formula & symmetry & system & method & remark & result & lab value \\
\hline
ordered Sc$_{0.75}$In$_{0.25}$N & Cmmm & - & LDA & - & volume 11 Å³ per atom & - \\
(11$\bar{2}$0) AlN surface & - & 4.7-Å-thick slab & LDA & - & computed band gap 2.1 eV & bulk AlN (wurtzite, P63mc): band gap = 6.2 eV (298 K) \\
3C-SiC & F-43m & - & GGA-PBE & - & lattice constant a 4.378 Å; density 3.174 g/cm³; mean distance to the nearest neighbour 1.896 Å; mean distance from C to its 4 nearest neighbours 1.896 Å & a = 4.348 Å (β (sphalerite), 298 K), density = 3.21 g/cm³ (β (3C), 293 K) \\
LaB$_6$ & Pm$\bar{3}$m & Nd-for-La substitution, 1/4 substitution & GGA-PBEsol & doubtful: a missing or small moment may come from starting with too little spin, or none & density of states within about 0.4 eV of the Fermi level 0.699 states/eV per atom & - \\
InSe & R3m & - & PBE+D3(BJ) & - & formation energy -0.5 eV per atom & formation enthalpy = -118 kJ/mol (rhombohedral, 298 K) \\
CoAl$_4$ & R$\bar{3}$m & - & SevenNet-l3i5 (machine-learned potential) & without LO-TO splitting & highest zone-center phonon frequency 366 cm⁻¹ & - \\
ordered Hf$_{0.5}$Ti$_{0.5}$GeO$_4$ & P$\bar{1}$ & - & MACE-MPA-0+D3(BJ) (machine-learned potential) & - & energy of mixing from TiGeO4 and HfGeO4 in the P21/c structure 3.569 meV/atom & - \\
(11$\bar{2}$0) CaCd$_2$P$_2$ surface & P$\bar{3}$m1 & 6.5-Å-thick slab & PBE0@PBE & - & ionization potential 5.2 eV & - \\
(110) ordered Sc$_{0.5}$In$_{0.5}$N surface & P4/mmm & 6.8-Å-thick slab & PET-OMAD-S (machine-learned potential) & - & surface energy 1.1 J/m² & - \\
TiRuIr$_2$O$_8$ & Cmm2 & - & GGA-PBE & - & lattice constant a 6.454 Å; lattice constant b 6.494 Å; lattice constant c 6.223 Å & - \\
(11$\bar{2}$0) NaBiS$_2$ surface & R$\bar{3}$m & 8.0-Å-thick slab & revPBE+D3(BJ) & doubtful: it includes the strain energy of another functional's geometry & surface energy 0.8 J/m² & - \\
Ca$_2$CuO$_3$ & Immm & - & LDA & - & volume 12 Å³ per atom & volume = 12.56 Å³/atom (diffraction) \\
cuprite Cu$_2$O & - & neutral vacant Cu site, 24-atom host supercell & LDA+U & - & computed widest gap near the Fermi level 0.725 eV; computed gap between filled and empty levels 0.000 eV & undoped Cu2O (Pn-3m): band gap = 2.1 eV (298 K) \\
BiCuSeO & P4/nmm & (100) surface, 4.0 Å film & HSEsol & - & computed band gap 1.2 eV & bulk BiCuSeO (P4/nmm): band gap = 0.82 eV (powder, infrared diffuse reflectance) \\
WRe$_2$O$_9$ & P4/mmm & - & RPBE & doubtful: it includes the strain energy of another functional's geometry & formation energy -1.7 eV per atom & - \\
(0001) ordered In$_{0.25}$Al$_{0.75}$ surface & P6$_3$/mmc & 7.7-Å-thick slab & AM05 & - & work function 3.9 eV & - \\
Mg3ZnSi2O8 & P-3m1 & - & vdW-DF & - & mean electron effective mass 0.39 electron masses & - \\
ZrC & - & thin film exposing the (110) face, ca. 8 Å thick & GGA-PBEsol & - & work function 3.6 eV & - \\
(010) TiO$_2$-II surface & Pbcn & 11.0-Å-thick slab & GGA-PBE & - & ionization potential 7.1 eV & TiO2 (phase not stated): ionisation energy = 7.3 eV \\
SrInCdSb$_2$ & P3m1 & - & r²SCAN & - & formation energy -0.5 eV per atom & - \\
Co$_3$Ni$_2$Cu & P$\bar{3}$m1 & - & EAM (force field) & - & shear modulus (Hill average) 69.87 GPa; Young's modulus (Hill average) 183.8 GPa; elastic constant C11 286.5 GPa; elastic constant C12 118.4 GPa; elastic constant C13 94.24 GPa; elastic constant C33 304.9 GPa & - \\
NaO$_3$Br & P2$_1$3 & - & GGA-PBE & doubtful: it includes the strain energy of another functional's geometry & formation energy -0.6 eV per atom & formation enthalpy = -334.1 kJ/mol (298.15 K, National Bureau of Standards evaluation of thermochemical measurements) \\
GeSi9C2 & Cm & Al substituting for Si (site 4 of 9), 1 in 18 & optB88-vdW & - & substitution energy 0.1 eV & - \\
(010) ferroelectric orthorhombic HfO$_2$ surface & - & 10.1-Å-thick slab & HSE06@PBE & - & computed smallest direct gap 5.316 eV & bulk HfO2 (monoclinic, P21/c): smallest direct gap = 5.61 eV (powder, 300 K, diffuse reflectance) \\